{"formula": "CdO2Zn", "sg": "P3m1", "case": "Zn-site Al (site 2 of 2), 1 in 8", "xc": "DFT (PBE)", "calculated gap between the highest occupied and lowest unoccupied levels [eV]": 0.000}
{"formula": "ZrN", "sg": "I4/mmm", "case": "under +3% of biaxial strain in the (001) plane", "xc": "DFT (PBE)", "electronic density of states near the Fermi level (within about 0.4 eV) [states/eV per atom]": 0.346}
{"formula": "MoN2Zr", "sg": "P-6m2", "case": "neutral missing Zr atom, 36-atom cell, from the pure elements", "xc": "DFT (PBEsol)", "energy of formation [eV]": 1.62}
{"formula": "scandium tantalate", "sg": "C2/c", "xc": "MACE-MPA-0 (machine-learned potential)", "ΔEf [eV atom⁻¹]": -3.30}
{"formula": "molybdenum mononitride", "sg": "P6_3/mmc", "case": "neutral missing Mo atom (site 1 of 2), 32-atom cell", "xc": "optB88-vdW", "electronic density of states near the Fermi level (within about 0.4 eV) [states/eV per atom]": 0.387}
{"formula": "tungsten phosphide", "sg": "P-6m2", "xc": "DFT (PBE)", "electronic density of states near the Fermi level (within about 0.2 eV) [states/eV per atom]": 0.376, "mean Fermi velocity ⟨vF⟩ [10⁵ m/s]": 6.909}
{"formula": "NbW2 (100)", "sg": "Fmmm", "case": "6.4 Å film", "xc": "r2SCAN meta-GGA", "electronic density of states near the Fermi level (within about 0.2 eV) [states/eV per atom]": 1.107}
{"formula": "anatase-type zirconium dioxide", "xc": "DFT-LDA", "volume per atom [Å³ per atom]": 13.9, "lab value": "ZrO2 (P21/c): volume = 11.73 Å³/atom (298 K, diffraction)"}
{"formula": "Mo2W3", "sg": "Fmmm", "xc": "PET-OMAD-S (machine-learned potential)", "volume per atom [Å³ per atom]": 15.6}
{"formula": "Ge2HfPt", "sg": "Pmn2_1", "xc": "DFT (PBEsol)", "volume per atom [Å³ per atom]": 17.5}
{"formula": "GeSb2Se4", "sg": "R3m", "case": "sheet, 1 layer", "xc": "rev-vdW-DF2", "remark": "doubtful", "electron affinity [eV]": 5.74}
{"formula": "Al2SSe", "case": "neutral missing S atom in a sheet, 36-atom cell", "xc": "DFT (PBEsol)", "electron affinity [eV]": 4.41}
{"formula": "NbO8Ru2Ta", "sg": "Immm", "xc": "MACE-MPA-0 (machine-learned potential)", "volume per atom [Å³ per atom]": 11.7}
{"formula": "Hf2Pt2S7Se", "sg": "P1", "xc": "PBE+D3(BJ)", "calculated widest band gap in the vicinity of the Fermi level [eV]": 0.502, "calculated gap between the highest occupied and lowest unoccupied levels [eV]": 0.502}
{"formula": "RuSiW", "sg": "P31m", "case": "Si-site Al (3-fold site), 1 in 9", "xc": "PET-OMat-S (machine-learned potential)", "substitution energy E_sub [eV]": 0.98}
{"formula": "PtSSe", "sg": "P3m1", "case": "Pt-site Al (next to 6 Se), 1 in 8", "xc": "vdW-DF-cx", "remark": "doubtful: it includes the strain energy of another functional's geometry", "substitution energy E_sub [eV]": -0.93}
{"formula": "GePd6Si2", "sg": "P3", "xc": "DFT (PBE)", "electronic density of states near the Fermi level (within about 0.4 eV) [states/eV per atom]": 0.226}
{"formula": "K4Na4AsPCl2", "sg": "Pm", "xc": "DFT (PBEsol)", "S-wave velocity of the polycrystalline material [km s⁻¹]": 1.850, "elastic-constant Debye temperature TD [K]": 200.5}
{"formula": "AlGa4In3Sb8", "sg": "Cm", "xc": "DFT (PBEsol)", "average distance from In to its 4 nearest neighbors [angstrom]": 2.787, "average distance from Al to its 4 nearest neighbors [angstrom]": 2.690}
{"formula": "HfSe3TaTe", "sg": "Pm", "case": "neutral Te antisite on the Se site (site 4 of 6), 24-atom cell, from the pure elements", "xc": "r2SCAN+D3(BJ)", "energy of formation [eV]": 0.92}
{"formula": "2H-tin disulfide", "sg": "P-3m1", "case": "2D form, 5 layers", "xc": "PBE0@PBE", "calculated E_gap [eV]": 2.89, "lab value": "SnS2 (P-3m1): band gap = 2.27 eV (monolayer)"}
{"formula": "Pb5S4Se (100)", "sg": "C2/m", "case": "6.2 Å film", "xc": "revTPSS", "remark": "doubtful: it includes the strain energy of another functional's geometry", "surface energy γ [J/m²]": 0.49}
{"formula": "Pb2TeS", "sg": "P4/mmm", "case": "(110) surface, 6.3 Å film", "xc": "DFT (PBE)", "electron affinity [eV]": 3.53}
{"formula": "rutile tin dioxide", "sg": "P4_2/mnm", "xc": "DFT (PBEsol)", "calculated E_gap [eV]": 0.92, "lab value": "band gap = 3.59 eV (rutile, direct forbidden)"}